1. hexagonal Lu2Sc2Si3 [#187]: PET-OMAD-S (machine-learned potential) (remark: without LO-TO splitting) highest phonon wavenumber at q = 0 (without LO–TO splitting) 362 cm⁻¹
2. orthorhombic In2GaSb3 [#44], +2.4% uniaxial strain along [100]: PET-OMat-S (machine-learned potential) (remark: without LO-TO splitting) highest phonon wavenumber at q = 0 (without LO–TO splitting) 190 cm⁻¹
3. orthorhombic ordered Sn0.5Ge0.5Se0.5Te0.5 [#25]: PET-MAD-S 1.6 (machine-learned potential) (remark: without LO-TO splitting) highest phonon wavenumber at q = 0 (without LO–TO splitting) 170 cm⁻¹
4. orthorhombic ordered In0.75Ga0.25Sb0.5P0.5 [#35], at 2 GPa: PET-OMAD-S (machine-learned potential) (remark: without LO-TO splitting) highest phonon wavenumber at q = 0 (without LO–TO splitting) 310 cm⁻¹
5. AgInSSe [Cc]: PET-OMat-S (machine-learned potential) (remark: without LO-TO splitting) highest phonon wavenumber at q = 0 (without LO–TO splitting) 287 cm⁻¹
6. Mn2STe [P3m1]: PET-OMat-S (machine-learned potential) (remark: not the ground state; without LO-TO splitting) highest phonon wavenumber at q = 0 (without LO–TO splitting) 279 cm⁻¹
7. monoclinic ordered Mg0.5Zn0.5I2 [#10]: PBE+D3(BJ) (remark: without LO-TO splitting) highest phonon wavenumber at q = 0 (without LO–TO splitting) 248 cm⁻¹
8. PbSb2S2Te2 [R-3m]: DFT (LDA) (remark: without LO-TO splitting) highest phonon wavenumber at q = 0 (without LO–TO splitting) 241 cm⁻¹
9. Ba2SrPb3O9 [Cmmm]: MACE-MPA-0 (machine-learned potential) (remark: without LO-TO splitting) highest phonon wavenumber at q = 0 (without LO–TO splitting) 630 cm⁻¹
10. fluorite-type cobalt disilicide, -1.5% biaxial strain in the (001) plane: PET-OMat-S (machine-learned potential) (remark: without LO-TO splitting) highest phonon wavenumber at q = 0 (without LO–TO splitting) 344 cm⁻¹
11. antiperovskite Ca3PbO [Pm-3m], -1% uniaxial strain along [110]: DFT (r2SCAN) (remark: without LO-TO splitting) highest phonon wavenumber at q = 0 (without LO–TO splitting) 304 cm⁻¹
12. hexagonal Mg2Ge3O8 [#186]: SevenNet-l3i5 (machine-learned potential) (remark: without LO-TO splitting) highest phonon wavenumber at q = 0 (without LO–TO splitting) 733 cm⁻¹
13. strontiofluorite (strontium difluoride), +1% biaxial strain in the (110) plane: PET-OMat-S (machine-learned potential) (remark: without LO-TO splitting) highest phonon wavenumber at q = 0 (without LO–TO splitting) 269 cm⁻¹; vs experimental value: unstrained SrF2 (fluorite, Fm-3m): highest zone-centre phonon = 383 cm⁻¹ (300 K)
14. monoclinic LuScTa2O8 [#3]: SevenNet-l3i5 (machine-learned potential) (remark: without LO-TO splitting) highest phonon wavenumber at q = 0 (without LO–TO splitting) 797 cm⁻¹
15. rhombohedral WTe2 (tungsten(IV) telluride) [#160]: rVV10 (remark: without LO-TO splitting) highest phonon wavenumber at q = 0 (without LO–TO splitting) 228 cm⁻¹
16. Hf2TiS3Se3, isolated sheet, +2% biaxial strain in its plane: DFT-PBE (remark: without LO-TO splitting) highest phonon wavenumber at q = 0 (without LO–TO splitting) 302 cm⁻¹
17. H2CdO2, sheet, +1% biaxial strain in its plane: PET-OMat-S (machine-learned potential) (remark: without LO-TO splitting) highest phonon wavenumber at q = 0 (without LO–TO splitting) 3783 cm⁻¹
18. hexagonal Na6NP [#187]: DFT-PBEsol (remark: without LO-TO splitting) highest phonon wavenumber at q = 0 (without LO–TO splitting) 279 cm⁻¹
19. rhombohedral CaZnO2 [#166]: DFT-PBEsol (remark: without LO-TO splitting) highest phonon wavenumber at q = 0 (without LO–TO splitting) 494 cm⁻¹
20. rhombohedral ordered Hg0.5Zn0.5Te [#160], +2.4% biaxial strain in the (0001) plane: Stillinger-Weber (force field) (remark: without LO-TO splitting) highest phonon wavenumber at q = 0 (without LO–TO splitting) 260 cm⁻¹
21. ThB12 [Fm-3m], at 2.5 GPa: DFT (r2SCAN) (remark: without LO-TO splitting) highest phonon wavenumber at q = 0 (without LO–TO splitting) 972 cm⁻¹
22. tetragonal PbSc2SnO6 [#123]: PET-OMat-S (machine-learned potential) (remark: without LO-TO splitting) highest phonon wavenumber at q = 0 (without LO–TO splitting) 655 cm⁻¹
23. SnPN3 [Amm2]: PBE+D3(BJ) (remark: without LO-TO splitting) highest phonon wavenumber at q = 0 (without LO–TO splitting) 1067 cm⁻¹
24. tetragonal HfO2 (hafnium(IV) oxide) [#137], +2.25% biaxial strain in the (001) plane, other dimensions held: DFT (LDA) (remark: without LO-TO splitting) highest phonon wavenumber at q = 0 (without LO–TO splitting) 658 cm⁻¹; vs experimental value: unstrained HfO2 (monoclinic, P21/c): highest zone-centre phonon = 774 cm⁻¹ (highest Raman-active mode, Raman spectroscopy)
25. rhombohedral ZnGeN2 (zinc germanium dinitride) [#160]: PET-OMAD-S+D3(BJ) (machine-learned potential) (remark: without LO-TO splitting) highest phonon wavenumber at q = 0 (without LO–TO splitting) 780 cm⁻¹; vs experimental value: ZnGeN2 (Pna21): highest zone-centre phonon = 785.9 cm⁻¹ (single crystal, polarized micro-Raman)
26. orthorhombic Sr3ZrSn2O9 [#25]: DFT (r2SCAN) (remark: doubtful; without LO-TO splitting) highest phonon wavenumber at q = 0 (without LO–TO splitting) 788 cm⁻¹
27. WSeTe, isolated sheet, +4.5% biaxial strain in its plane: MACE-MPA-0 (machine-learned potential) (remark: without LO-TO splitting) highest phonon wavenumber at q = 0 (without LO–TO splitting) 242 cm⁻¹
28. monoclinic ordered Mg0.5Zn0.5Cl2 [#12], +1.6% biaxial strain in the (100) plane: MACE-MPA-0+D3(BJ) (machine-learned potential) (remark: without LO-TO splitting) highest phonon wavenumber at q = 0 (without LO–TO splitting) 294 cm⁻¹
29. orthorhombic ZrNbSi2 [#47], at 7.5 GPa: DFT-PBEsol (remark: without LO-TO splitting) highest phonon wavenumber at q = 0 (without LO–TO splitting) 414 cm⁻¹
30. monoclinic ordered CrHf0.5Ti0.5N2 [#10]: PET-OMat-S (machine-learned potential) (remark: without LO-TO splitting) highest phonon wavenumber at q = 0 (without LO–TO splitting) 610 cm⁻¹
31. trigonal NiZnSn2 [#164], -3% biaxial strain in the (0001) plane, other dimensions held: DFT-PBE (remark: without LO-TO splitting) highest phonon wavenumber at q = 0 (without LO–TO splitting) 226 cm⁻¹
32. TiW [Pm-3m]: DFT-PBEsol (remark: without LO-TO splitting) highest phonon wavenumber at q = 0 (without LO–TO splitting) 247 cm⁻¹